Computed values

Q: What does r2SCAN meta-GGA give for the sodium manganese chromium chloride NaMnCrCl6 (R3)?
A: The volume is 22.6 Å³/atom.

Q: What does HSE06 hybrid DFT give for the calcium iron oxide CaFe11O16 (P-4m2)?
A: The formation energy is -1.81 eV/atom.

Task: estimate the r2SCAN meta-GGA result for intermetallic Fe2Co2Ga (R-3m).
Answer: lead of parallel spins with both orders on one structure 169.0 meV per magnetic atom, change of the lead of parallel spins for each 1% more volume -1.91 meV per magnetic atom, excess volume of parallel spins over the opposed order -1.24 % and size of the moments with parallel spins over that in the opposed order 1.00

Task: estimate the r2SCAN meta-GGA result for the magnesium vanadium boride MgV2B6 (P6/mmm).
Answer: formation energy -0.56 eV/atom

Q: What does r2SCAN meta-GGA give for the lithium cobalt germanide Li2CoGe3 (P63/mmc)?
A: The density is 5.36 g/cm³, the energy above competing phases is 69 meV/atom, the cohesive energy is 3.42 eV/atom and the states at Fermi level is 0.30 per eV per atom.

Q: What does r2SCAN+rVV10 give for the lithium niobium nitride LiNbN2 (Cm)?
A: The net magnetic moment is 0.00 μB/atom.

Q: What does r2SCAN+rVV10 give for the barium magnesium nitride BaMg2N2 (I4/mmm)?
A: The volume is 15.6 Å³/atom.

Task: estimate the r2SCAN+rVV10 result for Pd3Au2 (C2/m) (remark: the magnetic order is undecided).
Answer: net magnetic moment 0.06 μB/atom

Task: estimate the DFT (PBE) result for PbFCl-type lanthanum oxide iodide (P4/nmm).
Answer: calculated band gap 3.35 eV
As measured, LaOI (P4/nmm) has an optical gap of 4.82 eV (powder, diffuse reflectance edge).

Task: estimate the r2SCAN+rVV10 result for the thallium mercury chloride TlHgCl3 (P3121).
Answer: bulk modulus 16 GPa

Q: What does r2SCAN+rVV10 give for K35F37 (P-1)?
A: The bulk modulus is 36 GPa.

Task: estimate the DFT (PBE) result for intermetallic Zr2Nb3Ga3Sn (P63/mcm).
Answer: volume 18.7 Å³/atom